| formula | space group | system | functional | remark | highest phonon wavenumber at q = 0 (without LO–TO splitting) [1/cm] | experimental value |
|---|---|---|---|---|---|---|
| Ag2CdPbS2Se2 | Fmm2 | +2.4% shear strain between [100] and [010] | DFT-PBEsol | without LO-TO splitting | 265 | - |
| cubic Cu3SbS4 | P-43m | - | DFT-r2SCAN | without LO-TO splitting | 304 | Cu3SbS4 (I-42m): highest zone-centre phonon 344 cm⁻¹ (film, Raman) |